Computed values

[LDA] AgAlTe2 (I-42d): atomic volume = 29.0 Å3/atom; vs observed: volume = 29.31 Å³/atom (diffraction)